1. cubic CsPbF3 (Pm-3m), -2% biaxial strain in the (001) plane: DFT-LDA calculated smallest direct gap 1.930 eV
2. Ge2SbAsTe5 (P3m1): GW (G0W0@PBE) (remark: doubtful: the step to a band edge, which was taken from another method's bands, may not hold here) calculated smallest direct gap 0.328 eV
3. rhombohedral In2ClBr (#166): GGA-PBEsol calculated smallest direct gap 0.890 eV
4. orthorhombic Pb2TiSnO6 (#25), (001) biaxial strain, ε = -0.5%: B3LYP calculated smallest direct gap 3.462 eV
5. TiMo3S6Se2, sheet, +1% biaxial strain in its plane: GGA-PBEsol (remark: doubtful: the gap is so narrow that the bands may be crossed or inverted) calculated smallest direct gap 0.144 eV
6. trigonal WMoSe2Te2 (#156): HSE calculated smallest direct gap 1.634 eV
7. tetragonal Mg2SiO4 (magnesium orthosilicate) (#122): HSE06@PBE calculated smallest direct gap 5.951 eV; vs observed: Mg2SiO4 (forsterite, Pnma): band gap 8.8 eV
8. orthorhombic ZrGe2O6 (#21): GGA-PBE calculated smallest direct gap 4.142 eV
9. trigonal W4S3Se5 (#156), ordering with P3m1 symmetry, 10% of pairs unlike: GFN1-xTB (tight binding) calculated smallest direct gap 1.566 eV
10. M'-YTaO4 (P2/c), +0.5% biaxial strain in the (100) plane: AM05 calculated smallest direct gap 4.392 eV; vs observed: unstrained YTaO4 (C2/c): band gap 5.0 eV (transmittance)
11. MgSn2O3, sheet, uniaxial strain εxx = +4%, x ∥ shortest lattice vector: HSE06@PBE calculated smallest direct gap 3.297 eV
12. tetragonal Sr2TiPbO6 (#123): HSE calculated smallest direct gap 2.004 eV